First-principles data

According to DFT (PBEsol), C3 Sc2 W2 in C2/m has a volume of 12.6 Å³/atom.

At the SOGGA level, WSO2 in P4/mmm shows a volume of 16.9 Å³/atom.

At the DFT (PBEsol) level, Fe5 Ga1 Ti4 in P4/mmm shows a volume of 12.2 Å³/atom.

At the DFT (PBEsol) level, ordered Ba0.25Sr0.75CdSbBr in Pm shows a volume of 31.9 Å³/atom.

At the DFT (PBEsol) level, Al1 Bi2 O6 Sc1 in P2_1/c shows a volume of 11.8 Å³/atom.

According to DFT (PBEsol), As2 Ir2 Sc1 in Fmmm has a volume of 16.9 Å³/atom.

According to MACE-MPA-0 (machine-learned potential), B20 nickel monosilicide in P2_13 has a volume of 11.2 Å³/atom. Experimentally, NiSi (Pnma) has a volume of 12.10 Å³/atom (diffraction).

According to DFT (r2SCAN), Fe4 Ga1 V1 W2 in Pmmm (remark: doubtful) has a volume of 13.2 Å³/atom.

According to DFT (PBEsol), ordered NbPdSi0.75Ge0.25 in Pm has a volume of 15.0 Å³/atom.

At the DFT (PBEsol) level, Mo5 W2 in I4/mmm shows a volume of 15.4 Å³/atom.

At the vdW-DF-C09 level, CoRuNi2Si2 in Pmn21 (remark: doubtful) shows a volume of 11.3 Å³/atom.

At the DFT (PBEsol) level, GaAl2B2P4N in Imm2 shows a volume of 14.6 Å³/atom.